[evGW@r2SCAN] cesium scandium telluride (CsScTe2) in P63/mmc, #194, fixed RbScTe2 cell: computed bandgap = 2.4 eV
[DFT (r2SCAN)] ordered FeAl1.5Ga0.5 in C2, #5: theoretical density = 5.796 g/cm3, mean NN distance = 2.482 Å, cell parameter a = 4.581 Å, b = 7.728 Å, unit-cell parameter c = 4.815 Å, β angle of the conventional unit cell = 118.1 deg
[optB88-vdW] CFN in Pmmn: electron band mass = 0.76 m₀
[vdW-DF3-opt2] ordered NaIn0.5Al0.5Se2 in I-4, #82: atomic volume = 28 Å3/atom
[r2SCAN+D3(BJ)] Bi2TeSe2 in C2/m: computed bandgap = 0.6 eV [lab value: Bi2TeSe2 (alloy, R-3m): band gap 0.25 eV (ARPES at 10-80 K)]
[TASK] benzene chromium tricarbonyl (C9H6CrO3) in P21/m, #11, 2 GPa: electron band mass = 2.87 m₀
[LAK] titanium tungsten nickel silicide (TiWNi2Si4) in P2/m, #10 (remark: doubtful: it includes the strain energy of another functional's geometry): enthalpy of formation = -0.2 eV/atom
[SCAN] ordered In0.125Al0.875As in Pmm2, #25 (remark: doubtful: it includes the strain energy of another functional's geometry): enthalpy of formation = -0.6 eV/atom